Computed values

Q: What does HSE06@PBE give for fluorite CdF₂ ((001) plane strained biaxially by -0.8%)?
A: The calculated band gap is 5.13 eV.
Experimentally, unstrained CdF2 (Fm-3m) has a band gap of 7.8 eV (an indirect gap, at an unstated temperature).

Q: What does LDA give for CaF₂ in #225 ((001) plane strained biaxially by +1.5%)?
A: The calculated band gap is 7.03 eV.
When unstrained CaF2 (Fm-3m) is measured, the band gap is 12.0 eV (298 K).

Q: What does LDA give for Sr₂YTaO₆ in #87?
A: The calculated band gap is 3.80 eV.
In experiments on Sr2YTaO6 (P21/c), the band gap is 4.7 eV (powder, diffuse reflectance).

Task: estimate the PBE0@PBE result for α-GeTe in #160 ((112̄0) plane strained biaxially by +2%).
Answer: calculated band gap 0.99 eV
In experiments on unstrained GeTe (R3m), the optical gap is 0.5 eV.

Q: What does GW (G0W0@PBE) give for PtS in #131 (at p = 4 GPa)?
A: The calculated band gap is 1.06 eV.
In experiments on PtS (P42/mmc) at ambient pressure, the band gap is 0.64 eV (thermal gap).

Task: estimate the GW (G0W0@PBE) result for half-Heusler ScNiSb in #216 (at p = 10 GPa).
Answer: calculated band gap 0.70 eV
Experiment gives ScNiSb (F-43m) at ambient pressure a band gap of 0.38 eV (Arrhenius fit of resistivity).

Q: What does HSE06@PBE give for NaPF₆ in #225 ((001) plane strained biaxially by +3%)?
A: The calculated band gap is 9.61 eV.

Q: What does PBE0@PBE give for Cs₃KF₄ in #221?
A: The calculated band gap is 8.03 eV.

Q: What does GGA-PBEsol give for InBAs₂ in #115?
A: The calculated band gap is 0.00 eV.

Task: estimate the HSE06@PBE result for wurtzite ZnTe in #186 ((0001) plane strained biaxially by -3.6%).
Answer: calculated band gap 2.18 eV
As measured, ZnTe (P63mc) has a band gap of 2.3 eV (nanostructure, micro-photoluminescence of single nanowires at room temperature).

Task: estimate the r²SCAN result for Al₂BP₃ in #119.
Answer: calculated band gap 1.10 eV

Q: What does GW (G0W0@LDA) give for Li₂O in #225?
A: The calculated band gap is 7.69 eV.
Measurements on it find a band gap of 8.0 eV.

Q: What does vdW-DF-cx give for TaWN in P3m1 (on the lattice of TaWC)?
A: The calculated band gap is 0.00 eV.

Q: What does WC+SOC give for TiTaC₂ in #166?
A: The calculated band gap is 0.00 eV.

Task: estimate the LDA (VWN) result for AlB2-type HfB₂ (ε_[0001] = -2.4%, uniaxial).
Answer: calculated band gap 0.00 eV
In experiments on unstrained HfB2 (P6/mmm), the band gap is 0 eV (a metal, no gap).

Q: What does HSE06@PBE give for cubic Ca₃PCl₃ ((001) plane strained biaxially by +1.5%)?
A: The calculated band gap is 2.90 eV.

Q: What does GGA-PBEsol give for InBP₂ in #115?
A: The calculated band gap is 0.00 eV.

Q: What does PBE0@PBE give for NaInO₂ in #166 (ε_[0001] = -0.5%, uniaxial)?
A: The calculated band gap is 4.21 eV.
In experiments on unstrained NaInO2 (rhombohedral delafossite, R-3m), the band gap is 3.9 eV (powder, diffuse reflectance spectroscopy).

Task: estimate the GGA-PBE result for antifluorite Li₂Te.
Answer: calculated band gap 2.49 eV

Q: What does HSE give for hexagonal graphite (C)?
A: The calculated band gap is 0.00 eV.
Measurements on it find a band gap of 0.0 eV (graphite, 0 K).

Q: What does HSE give for ScAuO₂ in #194 (in the unit cell of ScAgO₂)?
A: The calculated band gap is 2.97 eV.

Q: What does revPBE give for B₄C₃ in #166?
A: The calculated band gap is 0.79 eV.

Q: What does GW (G0W0@PBE) give for tetragonal rutile SnO₂?
A: The calculated band gap is 2.41 eV.
Experiment gives it a band gap of 3.6 eV (300 K, optical).

Task: estimate the HSE06@PBE result for CaC₂-I in #139.
Answer: calculated band gap 2.62 eV

Task: estimate the GGA-PBEsol result for cuprite Cu₂O (+1.5% biaxial (001) strain at constant perpendicular cell length).
Answer: calculated band gap 0.46 eV
In the lab, unstrained Cu2O (cuprite, Pn-3m) shows a band gap of 2.17 eV.

Task: estimate the HSE06@PBE result for w-BN in P63mc.
Answer: calculated band gap 6.58 eV
Experiment gives BN (phase not stated) a band gap of 6.4 eV (300 K, indirect).

Task: estimate the GW (G0W0@PBE) result for LiBaBi in P63/mmc.
Answer: calculated band gap 0.86 eV

Task: estimate the WC result for zincblende AlP in #216 ((110) plane strained biaxially by +0.8%).
Answer: calculated band gap 1.40 eV
In experiments on unstrained AlP (zincblende, F-43m), the band gap is 2.45 eV (298 K, indirect).

Q: What does revPBE give for CuAu-ordered GaAlN₂ ((001) plane strained biaxially by -0.5%)?
A: The calculated band gap is 2.88 eV.

Q: What does r²SCAN give for TiNi2Sn in Fm-3m (at 8 GPa)?
A: The calculated band gap is 0.00 eV.
Experiment gives TiNi2Sn (Heusler, Fm-3m) at ambient pressure a band gap of 0 eV (a metal, no gap).

Task: estimate the LDA result for InBN2 in P-4m2 (-1% biaxial strain in the (110) plane).
Answer: calculated band gap 0.92 eV

Task: estimate the LDA result for AlSb in F-43m (at 8 GPa).
Answer: calculated band gap 0.95 eV
In the lab, AlSb (F-43m) at ambient pressure shows a band gap of 1.6 eV.